DFT results

Crystal  Space group  System  experimental value  Method  Result
PtLi2Ge2Si  Cmcm, orthorhombic  -  -  r²SCAN  enthalpy of formation -0.42 eV/atom
Sr3H2(BH4)2F2  P21/c  -  -  r²SCAN  density ρ 2.96 g cm⁻³; decomposition energy (negative if stable) -1 meV per atom; cohesive energy 3.67 eV/atom
Rh3ScSr2  Immm, orthorhombic  -  -  r²SCAN  enthalpy of formation -0.38 eV/atom
Ra2BaTiO5  C2/m  -  -  r²SCAN  area-averaged γ of the equilibrium crystal shape (ECS) 0.55 J m⁻²; dominant facet family's share of the equilibrium crystal shape (ECS) area 47 %; flatness of the Wulff construction 1.66; elongation of the equilibrium morphology 1.11; sphericity of the equilibrium crystal shape 0.82; formation energy at a particle size of 5 nm -2.961 eV/atom
Al4Ba  I4/mmm, tetragonal  (101)-oriented surface  -  r²SCAN  vacuum work function 2.42 eV
BiRhLi  F-43m, cubic  (331)-oriented surface  -  r2SCAN+rVV10  surface energy 0.87 J m⁻²
Rh2Ir2Pt  C2/m  -  -  r²SCAN  decomposition energy (negative if stable) 38 meV per atom; density of states at the Fermi level 1.15 per eV per atom
V2TlNaK2O6F2  P-3m1, trigonal  -  -  BEEF-vdW  V/N 18.1 A^3/atom
LaPdBi  P63/mmc  (0001) surface  -  r2SCAN+rVV10  vacuum work function 2.11 eV
(111)-oriented diamond with surface coverages of ⅓ OH and ⅔ H under an applied strain of −3%  -  -  -  HSE06  ionisation energy 4.19 eV
AgPdRa2  Amm2, orthorhombic  -  -  r²SCAN  net magnetic moment μ 0.00 μB per atom
DyRbO2  R-3m, rhombohedral  nitrogen substituting for oxygen (N_O)  -  the study of a defect (r2SCAN, against HSE06's band edges)  classical capture barrier 0.80 eV; energy of the luminescence band maximum 1.72 eV; energy of formation of the defect with the Fermi energy at the gap centre, in the growth limit that favours it 2.22 eV
NaBH3  C2/m  -  -  r²SCAN  enthalpy of formation -0.36 eV/atom
CuBr-IV  P4/nmm  -  CuBr (F-43m): volume 23.03 Å³/atom (diffraction)  r2SCAN+D4  V/N 21.6 A^3/atom
Si-polar (111) surface of zinc-blende SiC at −3% applied strain with CN at two-thirds of the sites and chlorine at the rest  -  -  -  VASP (PBE)  energy change upon grafting 0.246 eV per site; ionisation energy 9.33 eV; χ 8.21 eV
Ge:P (30 nm, 2×10¹⁹ cm⁻³) on Ge:Ga (1×10¹⁷ cm⁻³) after 600 °C/10000 s annealing  -  -  -  VASP (PBE)  surface concentration of electrically active dopant 1.98 10¹⁹ cm⁻³